Calculated properties

## C16 Al<sub>2</sub>Cu
rev-vdW-DF2 results
electronic DOS in a window of about ±0.2 eV centered on the Fermi energy: 0.335 states/eV per atom

## WMoTe4, sheet
PBE results
EA: 3.70 eV

## HfZrCl6 (P312), at 1.5 GPa
LDA results
electronic DOS in a window of about ±0.2 eV centered on the Fermi energy: 0.659 states/eV per atom

## Na<sub>2</sub>ScBiSb (P4/nmm), biaxial ε<sub>∥</sub> = +1.6%, (001) plane
PET-OMat-S (machine-learned potential) results
volume: 32.3 Å³/atom

## In<sub>3</sub>NPAs (P3m1), +4.5% (0001) biaxial strain, out-of-plane dimension fixed
PBE results
mean distance to the closest neighbouring atom: 2.461 angstrom
shortest In–X distance (X in the first shell): 2.204 angstrom
maximum distance from In to its first-shell neighbors: 2.730 angstrom

## ordered CaSiSe<sub>1.5</sub>Te<sub>1.5</sub> (Cm), using the Ca<sub>2</sub>Ge<sub>2</sub>Se<sub>3</sub>Te<sub>3</sub> cell parameters
PBEsol results
mean distance to the closest neighbouring atom: 2.710 angstrom
mean Si-site bond distance (CN = 6): 2.882 angstrom

## zinc-blende GaN (F-43m), +0.5% [111] uniaxial strain
revPBE results
E(ε) − E(0): 0.279 meV/atom
tension-positive uniaxial stress: 1.612 GPa

## V<sub>6</sub>SiAs (Pm-3), -0.5% [001] uniaxial strain
r2SCAN results
calculated E<sub>g</sub>: 0.00 eV

## SmRuSi (P4/nmm), biaxial ε<sub>∥</sub> = +1.6%, (001) plane
MACE-MPA-0 (machine-learned potential) results
volume: 20.5 Å³/atom
experiment: unstrained SmRuSi (P4/nmm): volume 19.50 Å³/atom (diffraction)

## ordered Hf<sub>0.5</sub>Ti<sub>0.5</sub>NbSi<sub>2</sub> (Pm)
r2SCAN results
mean Nb-site bond distance (CN = 7): 2.669 angstrom

## willemite-II Si<sub>3</sub>N<sub>4</sub> (I-43d), biaxial ε<sub>∥</sub> = -1%, (111) plane
PBE results
remark: doubtful
reciprocal of the direction-averaged inverse hole effective mass: 1.329 mₑ
E(ε) − E(0): 3.810 meV/atom

## Mn<sub>2</sub>NiAuPb<sub>2</sub> (R3m)
revPBE results
electronic DOS in a window of about ±0.2 eV centered on the Fermi energy: 0.480 states/eV per atom
near-E<sub>F</sub> spin polarization: -3.92 %
highest spin moment of any atom: 3.886 μ_B